When Zr4InSnN2 in P-6m2 is calculated with PET-OMat-S (machine-learned potential), the elastic constant C44 is 76.38 GPa, the Hill-averaged Poisson ratio is 0.286, the v_L (polycrystal) is 5.375 km/s, the transverse wave speed c_T in a polycrystalline solid is 2.943 km/s and the Debye temperature Θ_D from the average sound velocity is 375.9 K. When Cs3O8Ta in I-42m, no. 121 is calculated with GGA-PBEsol, the calculated lowest direct bandgap is 3.354 eV. We ran HSE on Ag2CaS3SeSi in P1, no. 1 and found that its mean atomic volume is 22.8 Å³/atom. When Ba2CaF6 in Immm, no. 71 is calculated with WC, the m_e* is 0.51 m_0. When Hg4MgSe4Te in I-4m2, no. 119 is calculated with r2SCAN+D3(BJ), the mean atomic volume is 29.5 Å³/atom. We ran SG4 on ordered Mg0.5Cd0.5Te in P-4m2, no. 115 and found that its mean atomic volume is 33.7 Å³/atom. When AlAsInSb in Pmm2, no. 25 (-1.2% biaxial strain parallel to (100)) is calculated with HSE, the calculated VBM–CBM gap is 1.00 eV. When Ni3Rh2 in I4/mmm, no. 139 is calculated with HSE (remark: doubtful: the cell isn't fully relaxed), the formation energy from the elements is -0.08 eV atom⁻¹. We ran GGA-PBEsol on AlHgIrTi in F-43m, no. 216 and found that its wavenumber of the lowest-lying optical phonon at the Brillouin zone centre (negative if imaginary) is 59.96 cm^-1. When CGe3 in R3m, no. 160 (uniaxial [11-20] strain of -2.25%) is calculated with PET-OMat-S (machine-learned potential), the mean atomic volume is 17.4 Å³/atom. We ran mBEEF on ordered Mg0.75Zn0.25O in P3m1, no. 156 (+1.5% biaxial strain parallel to (0001)) and found that its calculated lowest direct bandgap is 2.888 eV. When YAlF6 in Fm-3m (+3% biaxial strain in the (001) plane, other dimensions held) is calculated with PET-OMat-S (machine-learned potential), the E_strained − E_unstrained is 20.98 meV atom⁻¹ and the half-trace of the in-plane stress tensor (compression negative) is 6.391 GPa. When S3SeSn2Zn2 in P3m1, no. 156 is calculated with HSE, the theoretical density is 4.071 g/cm³, the mean nearest-neighbor separation is 2.488 angstrom, the a-axis lattice constant is 3.903 angstrom, the length of lattice vector c is 16.80 angstrom and the average distance from the Sn site to its 4 nearest neighbors is 2.929 angstrom. We ran rMS-RPBEl on YScPdAg in Amm2 and found that its average DOS within approximately ±0.2 eV of the Fermi level is 0.652 states/eV per atom and its average band velocity magnitude at E_F is 3.970 10⁵ m/s. When Zn4SSeTe2 in I-42m is calculated with GGA-PBEsol, the Debye temperature Θ_D from the average sound velocity is 257.3 K. When AlCo4Nb in F-43m, no. 216 is calculated with PET-OMat-S (machine-learned potential), the v_L (polycrystal) is 6.090 km/s, the transverse wave speed c_T in a polycrystalline solid is 2.967 km/s and the Debye temperature Θ_D from the average sound velocity is 431.2 K. When AsI6Li2Tl in R-3, no. 148 (uniaxial [0001] strain of +2%) is calculated with GGA-PBEsol (remark: without LO-TO splitting), the highest Γ-point phonon frequency is 252 cm^-1. When half-Heusler AsIrZr is calculated with HSE, the calculated VBM–CBM gap is 1.18 eV. We ran GFN1-xTB (tight binding) on r-boron nitride in R3m, no. 160 (under an applied pressure of 4 GPa) and found that its calculated lowest direct bandgap is 4.105 eV. Experiment gives BN (hexagonal (h-BN), P63/mmc) a smallest direct gap of 6.4 eV (film, 300 K, photocurrent spectroscopy). When As2B5P2Sb in R3m, no. 160 is calculated with GGA-PBEsol (remark: doubtful: the gap is so narrow that the bands may be inverted), the m_e* is 0.31 m_0. We ran CAM-B3LYP on In4BiSb3 in P-43m and found that its calculated VBM–CBM gap is 1.69 eV. When AuAlS2 in R-3m is calculated with r²SCAN, the hole conductivity effective mass (directional harmonic mean) is 0.624 m_0. When AgTeO in P1 (-3% biaxial strain in the (001) plane) is calculated with r²SCAN, the calculated VBM–CBM gap is 0.99 eV. When LiRh2Si2 in P4/mbm, no. 127 (using the Rh2PdSi2 cell parameters) is calculated with r²SCAN, the average DOS within approximately ±0.2 eV of the Fermi level is 0.217 states/eV per atom. We ran r²SCAN on Co3Mn in R-3m, no. 166 (using the RuCo3 cell parameters) and found that its average DOS within approximately ±0.2 eV of the Fermi level is 0.625 states/eV per atom, its average band velocity magnitude at E_F is 3.668 10⁵ m/s, its spin polarisation near the Fermi level is -53.44 % and its maximum local spin moment is 3.602 Bohr magnetons. Experimentally, unstrained Co0.75Mn0.25 (alloy, Fm-3m) has an ordered moment of 0.6 μB (for Co, average moment). When BiVO4 in C2/m is calculated with HSE (remark: without LO-TO splitting), the highest Γ-point phonon frequency is 935 cm^-1. Experiment gives BiVO4 (C2/c) a highest zone-centre phonon of 820 cm⁻¹ (powder, symmetric V-O stretching, Raman-active modes only, Raman spectroscopy). We ran r2SCAN+D3(BJ) on Mg4ScSr in F-43m, no. 216 (uniaxial [110] strain of +2.4%, laterally clamped) and found that its average DOS within approximately ±0.2 eV of the Fermi level is 0.743 states/eV per atom, its E_strained − E_unstrained is 3.292 meV atom⁻¹ and its applied uniaxial stress (σ > 0 for tension) is 1.612 GPa. We ran HSE on BaInN in P4/nmm, no. 129 and found that its elastic constant C33 is 133.7 GPa, its elastic constant C44 is 24.52 GPa, its Hill-averaged Poisson ratio is 0.288, its v_L (polycrystal) is 3.706 km/s, its transverse wave speed c_T in a polycrystalline solid is 2.022 km/s and its Debye temperature Θ_D from the average sound velocity is 233.0 K. We ran DFT-LDA on Co3Mo2Ni in P-6m2, no. 187 (remark: doubtful: it includes the strain energy of another functional's geometry) and found that its formation energy from the elements is 0.21 eV atom⁻¹. We ran r²SCAN on CuTlSe2 in I-42d and found that its theoretical density is 6.880 g/cm³, its mean nearest-neighbor separation is 2.487 angstrom, its a-axis lattice constant is 5.892 angstrom, its length of lattice vector c is 11.85 angstrom and its average distance from Tl to its 4 nearest neighbors is 2.721 angstrom. In the lab, it shows a density of 7.11 g/cm³ (chalcopyrite, L.T.) and a = 5.844, c = 11.623 Å (diffraction). We ran r²SCAN on NiCuAl in Cmcm (+2.4% biaxial strain in the (010) plane, other dimensions held) and found that its mean nearest-neighbor separation is 2.500 angstrom, its minimum distance from Ni to its nearest neighbors is 2.489 angstrom and its d_max from Ni to its first coordination shell is 3.140 angstrom. When B2Nb4SSn in P-6m2, no. 187 is calculated with PET-OMat-S (machine-learned potential), the G_Hill is 99.57 GPa, the E_VRH is 246.6 GPa, the elastic constant C11 is 270.7 GPa, the elastic constant C12 is 87.72 GPa, the elastic constant C13 is 112.6 GPa and the elastic constant C33 is 247.0 GPa.